First-principles data

According to BLYP, the (010) surface plane of PtNiCu2 (Cm) (4.0 Å thin film) has a work function Φ of 4.16 eV.
According to DFT-PBE, YP (Fm-3m) has a density of states within about 0.2 eV of the Fermi energy of 0.108 states/eV per atom.
At the DFT (LDA) level, Ga substituting for Si (site 2 of 4) in Si6C5Ge (Pmm2) (16.7% Ga) shows a density of states within about 0.4 eV of the Fermi energy of 0.204 states/eV per atom.
According to DFT-PBEsol, Pd2Au3CuSbSi3 (Pm) has a ΔH_f of -0.09 eV/atom.
According to r2SCAN+rVV10, a Br-on-Te substitution (BrTe) (next to 2 Pt and 1 Zr) in ZrPtS2Te2 (Pm) (site fraction 1/8) has a density of states within about 0.4 eV of the Fermi energy of 0.239 states/eV per atom.
At the DFT (LDA) level, the (100) surface plane of PbGeSSe (Pmn21) (4.1 Å thin film) shows an EA of 4.04 eV.
At the HSE06@PBE level, ZnSiN2 (R3m) shows a calculated band-gap energy of 2.07 eV.
At the DFT (LDA) level, an atomically thin sheet of alpha-GeSe (3 monolayers) shows a calculated band-gap energy of 0.95 eV. Experiment gives GeSe (Pnma) a band gap of 1.26 eV (nanostructure, 4 layers, diffuse reflectance).
According to DFT-PBE, a neutral Bi antisite on the Sb site (BiSb) in monoclinic BiSbO4 (C2/c) (cell size N_atoms = 36) has an average outward movement of the atoms coordinating the defect site of 0.105 Å and a displacement d_max of the most displaced host atom of 0.137 Å.
At the DFT-PBE level, the (110) surface plane of Li3PS2Se2 (Fmm2) (11.6 Å thin film) shows an average nearest-neighbor distance ⟨d_NN⟩ of 2.249 Å, an extent of the slab's atomic coordinates along the surface normal of 11.41 Å and a smallest interatomic separation of 2.001 Å.
According to DFT-PBE, TiVGe4 (F222) has a V/N of 15.5 Å3/atom.
According to DFT-PBE, a Pd-on-Cu substitution (PdCu) in cubic Laves phase Be2Cu (doped with 25% palladium) has a density of states within about 0.4 eV of the Fermi energy of 0.184 states/eV per atom.